Computed values

Q: What does PET-OMat-S (machine-learned potential) give for TaNb$_{2}$C$_{3}$ in #187?
A: The lowest optical phonon frequency at Γ (imaginary shown as negative) is 92.12 cm⁻¹.

Q: What does r2SCAN+rVV10 give for SnPt$_{2}$Sb$_{2}$Te$_{6}$ in #160 ((0001)-plane biaxial strain: -3%)?
A: The electronic DOS in a window of about ±0.4 eV centered on the Fermi energy is 0.452 states/eV per atom.

Task: estimate the GLLB-SC result for laurionite (HPbOCl).
Answer: conduction-band effective mass 0.93 m₀

Q: What does PBE give for cubic lanthanum aluminate (remark: doubtful: it includes the strain energy of another functional's geometry)?
A: The formation energy per atom is -3.35 eV/atom.
Experimentally, La2Al2O6 (R-3c) has a formation enthalpy of -3588 kJ/mol (298 K).

Q: What does rSCAN give for bcc nickel?
A: The electronic DOS in a window of about ±0.2 eV centered on the Fermi energy is 1.137 states/eV per atom, the average electron speed at the Fermi level is 3.747 10⁵ m/s, the spin polarisation of the electronic states near the Fermi level is -72.61 %, the highest spin moment of any atom is 0.617 μ_B and the E − E$_{fcc}$ is 111.8 meV per atom.
As measured, Ni (Fm-3m) has an ordered moment of 0.62 μB (for Ni, neutron scattering).

Q: What does PBE+D2 give for Ca$_{2}$ZrTiO$_{6}$ in #123 (remark: doubtful)?
A: The directional harmonic mean hole mass ⟨1/m$_{h}$*⟩⁻¹ is 1.328 m₀.

Task: estimate the GW (G₀W₀@PBE) result for ScLuO$_{3}$ in #156 (remark: doubtful).
Answer: calculated bandgap 4.39 eV

Q: What does r2SCAN give for β-potassium carbonate?
A: The density is 2.468 g/cm³, the average nearest-neighbor distance ⟨d$_{NN}$⟩ is 1.770 angstrom, the a is 5.593 angstrom, the lattice parameter b is 10.03 angstrom, the unit-cell edge length c is 6.751 angstrom and the conventional-cell β is 100.8 degrees.
When K2CO3 (monoclinic, P21/c) is measured, the density is 2.43 g/cm³ (given as specific gravity).

Q: What does revPBE give for VNbN$_{2}$ in #156 (at 3 gigapascals)?
A: The electronic DOS in a window of about ±0.2 eV centered on the Fermi energy is 0.534 states/eV per atom and the average electron speed at the Fermi level is 2.671 10⁵ m/s.

Q: What does AM05 give for rock-salt TaC in Fm-3m?
A: The B$_{0}$ is 354 GPa.
Experiment gives it a bulk modulus of 330 GPa.

Task: estimate the rVV10 result for TlSbSeTe in #25 (constrained to the TlSbSTe lattice) (remark: doubtful).
Answer: electronic DOS in a window of about ±0.4 eV centered on the Fermi energy 0.493 states/eV per atom

Q: What does PET-OMat-S (machine-learned potential) give for InAlN$_{2}$ in #156?
A: The B$_{0}$ is 148 GPa.

Task: estimate the PBEsol result for Cu$_{2}$SiO$_{3}$ in #36 (remark: doubtful: it includes the strain energy of another functional's geometry).
Answer: formation energy per atom -1.50 eV/atom

Task: estimate the PBE result for Al$_{4}$AsP$_{3}$ in #215 ((111)-plane biaxial strain: -0.75%).
Answer: energy relative to the unstrained structure 1.395 meV per atom and average in-plane stress (tensile positive) -1.350 GPa

Q: What does MACE-MPA-0 (machine-learned potential) give for NaLiBi$_{2}$O$_{6}$ in #146?
A: The B$_{0}$ is 87 GPa.

Task: estimate the PBEsol result for AlSb in F-43m.
Answer: calculated bandgap 1.14 eV
When it is measured, the band gap is 1.65 eV (indirect).

Task: estimate the PBEsol result for SnSi$_{3}$C$_{4}$ in #215 (-0.5% uniaxial strain parallel to [111]).
Answer: average volume per atom 11.5 A^3/atom

Task: estimate the PBE result for chromium(II,III) fluoride (Cr$_{2}$F$_{5}$) in #15.
Answer: highest spin moment of any atom 2.973 μ_B
As measured, Cr2F5 (C2/c) has an ordered moment of 3.59 μB (for Cr, the larger of two sites', assigned to Cr²⁺, at 2 K, by neutron diffraction, on a powder).

Q: What does PBEsol give for a 2D sheet of Sn$_{2}$PtS$_{4}$Se$_{2}$ (both in-plane lattice constants changed by -1.6%)?
A: The ionization energy is 6.02 eV.

Task: estimate the r2SCAN+D3(BJ) result for B1 sodium chloride.
Answer: average volume per atom 21.4 A^3/atom
In the lab, it shows a volume of 22.19 Å³/atom (diffraction).

Task: estimate the PBE result for AlB2-type yttrium diboride.
Answer: electronic DOS in a window of about ±0.2 eV centered on the Fermi energy 0.325 states/eV per atom, average electron speed at the Fermi level 6.038 10⁵ m/s, direction-averaged Drude plasma frequency 5.192 eV, in-plane Drude plasma frequency 5.390 eV, Drude plasma energy ħω_p along the c axis 4.772 eV and orientationally averaged ρλ figure of merit 11.53 10⁻¹⁶ Ω m²

Q: What does GFN1-xTB (tight binding) give for SnGe2 in C2/m (+1% biaxial strain in the (001) plane)?
A: The energy relative to the unstrained structure is 1.809 meV per atom and the average in-plane stress (tensile positive) is 1.042 GPa.

Q: What does r2SCAN give for Sr$_{2}$TiSnO$_{6}$ in #123 (remark: doubtful: it includes the strain energy of another functional's geometry)?
A: The formation energy per atom is -2.99 eV/atom.

Q: What does GFN1-xTB (tight binding) give for GeSi11 in Cm?
A: The lowest optical phonon frequency at Γ (imaginary shown as negative) is 81.09 cm⁻¹.

Task: estimate the GFN1-xTB (tight binding) result for Ge$_{3}$C$_{5}$ in #215.
Answer: conduction-band effective mass 0.77 m₀

Q: What does LDA give for Ga$_{3}$NAs$_{2}$ in #156?
A: The average volume per atom is 18.3 A^3/atom.

Q: What does PBE give for HfTiN$_{2}$O in #8 (shear strain of +2.25% between the [100] and [010] directions) (remark: doubtful: the cells may differ in a second way, such as a distortion that only some of them made, so their differences needn't come from the stated change)?
A: The directional harmonic mean hole mass ⟨1/m$_{h}$*⟩⁻¹ is 0.894 m₀.

Q: What does HSE03 give for Ge$_{3}$Hf$_{3}$N$_{8}$ in #6?
A: The calculated bandgap is 2.64 eV.

Q: What does r2SCAN give for HZO (HfZrO$_{4}$) in #115 (-1.6% uniaxial strain parallel to [110])?
A: The conduction-band effective mass is 0.93 m₀.

Task: estimate the PET-OMat-S (machine-learned potential) result for Nb2MoWFe8 in P3m1.
Answer: formation energy per atom -0.06 eV/atom

Task: estimate the PBE result for GaAl$_{3}$As$_{4}$ in #10 ((100)-plane biaxial strain: +2%).
Answer: distance from arsenic to the furthest atom in its first coordination sphere 2.740 angstrom and ε$_{zz}$ (z normal to the (100) plane) -1.686 %

Task: estimate the LDA result for SiWO4 in Cmmm (on the lattice of SiGeO4).
Answer: lowest optical phonon frequency at Γ (imaginary shown as negative) -186.6 cm⁻¹